Computed values

| formula | symmetry | theory | result | expt. |
|---|---|---|---|---|
| VCdAgO4 | P1, no. 1 | r²SCAN | average volume per atom 14.0 A^3/atom | VCdAgO4 (Pnma): volume = 13.29 Å³/atom (diffraction) |
| Pb2SeBr2 | P-3m1, no. 164 | r2SCAN+rVV10 | static relative permittivity 36.2 | - |
| Au2CaNaP2 | P-3m1, no. 164 | isotropic Eliashberg theory in PBEsol | isotropic Eliashberg Tc 0.0 K | - |
| K2P3 | Fmmm | r²SCAN | hole effective mass in the heaviest direction 2.547 m_0; splitting between the top two valence bands at the VBM 0.94 eV; electron Fermi surface complexity factor 1.4 | - |
| alpha-PbO2-type GeO2 | - | r²SCAN | net magnetization 0.00 μB/atom | - |
| Ti2BaP2O | P4/mmm, no. 123 | r2SCAN, from the optical spectrum | Drude plasma frequency 1.70 eV | - |
| NaB2N2 | Pmc21, no. 26 | r2SCAN+rVV10 | average volume per atom 16.4 A^3/atom | - |
| SnHgK2Te4 | I-42m, no. 121 | r2SCAN+rVV10 | net magnetization 0.00 μB/atom | - |
| MAX-phase GaV2N | - | r²SCAN | calculated electronic band gap 0.00 eV | - |
| AlZr2C MAX phase | P63/mmc, no. 194 | r2SCAN+rVV10 | width of the photon-energy interval showing hyperbolic behaviour 0.00 eV; C* 8; color coordinate L* 70; CIE a* 6; b* color value (+ yellow, − blue) -5; lowest plasma energy Ep over electric-field directions 2.03 eV | - |
| FeOCl-type ZrNBr | - | r²SCAN | mass density 4.57 g cm⁻³; E_hull (compound itself excluded from the hull) 21 meV per atom; cohesive energy of the solid 5.82 eV per atom | - |
| CsBrF | P4/mmm | rev-vdW-DF2 | net magnetization 0.00 μB/atom | - |